Calculated properties

cubic H3Y, -2.4% (001) biaxial strain / PBEsol / density of electronic states g(E) within roughly 0.2 eV on either side of the Fermi level 0.073 states/eV per atom / total energy per atom referenced to zero strain 0.731 meV per atom / ⟨σ_∥⟩ (tension positive) -0.962 GPa
C2HfSi (P63mc, hexagonal), uniaxial [11-20] strain of -3% / PBEsol / average transverse strain 0.801 %
MgO3Ti (Imma, orthorhombic) / LDA / volume 10 A^3/atom; vs measured: MgO3Ti (R-3): volume 10.25 Å³/atom (diffraction)
Ca2CuO2Cl2 (I4/mmm), +2% biaxial strain in the (001) plane / LDA (remark: doubtful) / ε_zz (z normal to the (001) plane) -1.935 %
C3Ge2Nb3Sn2 (R3m, rhombohedral) / r2SCAN / theoretical energy band gap 0.0 eV
Tl2Cu2Cl3Br3 (Cm) / PBE / density of electronic states g(E) within roughly 0.2 eV on either side of the Fermi level 0.643 states/eV per atom
alpha-CsCl (Pm-3m), +0.75% biaxial strain in the (110) plane / GW (G0W0@PBE) / theoretical energy band gap 7.4 eV; vs measured: unstrained CsCl (Pm-3m): band gap 8.3 eV
monoclinic O3W (P21/c, monoclinic), (001) in-plane biaxial strain of +2%, no out-of-plane cell relaxation / PBEsol / total energy per atom referenced to zero strain 5.224 meV per atom / ⟨σ_∥⟩ (tension positive) 4.193 GPa
Nb2Ti2CN3 (Cmmm) / PBEsol / density of electronic states g(E) within roughly 0.2 eV on either side of the Fermi level 0.395 states/eV per atom
Al2C4Nb3Ti3 (P3m1, trigonal) / PBE / volume 13 A^3/atom
w-BN (P63mc), +3% uniaxial strain along [11-20], other dimensions held / PBEsol / ε_s 7; vs measured: unstrained BN (phase not stated): static permittivity 4 (ceramic, 298 to 373 K, at 10 MHz)
Co7Ge6Hf4 (Im-3m, cubic), +2.4% (110) biaxial strain / PET-OMat-S (machine-learned potential) / total energy per atom referenced to zero strain 16.86 meV per atom / ⟨σ_∥⟩ (tension positive) 7.587 GPa
Mo3TaS6Se2 (P3m1), -1.5% biaxial strain in the (0001) plane / GFN1-xTB (tight binding) (remark: doubtful: it relaxed to a cell whose proportions differ from the given one's by over 8%) / density of electronic states g(E) within roughly 0.4 eV on either side of the Fermi level 0.227 states/eV per atom / total energy per atom referenced to zero strain 4.661 meV per atom / ⟨σ_∥⟩ (tension positive) -2.866 GPa
CuIn2SnO6 (P-6m2) / r2SCAN / lattice parameter a 3.541 Å / unit-cell edge length c 11.56 Å / density 6.719 g/cm3 / average nearest-neighbor distance ⟨d_NN⟩ 2.012 Å / minimum distance from Cu to its nearest neighbors 1.924 Å / maximum first-shell Cu–neighbour separation r_max 2.044 Å
BiO3Ru (R3m, rhombohedral), with the lattice vectors of BiAlO3 / PBE / density of electronic states g(E) within roughly 0.2 eV on either side of the Fermi level 0.646 states/eV per atom / spin polarization around the Fermi energy -5.74 %
AlC3Ta2 (Cmcm, orthorhombic) / PET-OMat-S (machine-learned potential) / formation energy -0.3 eV atom⁻¹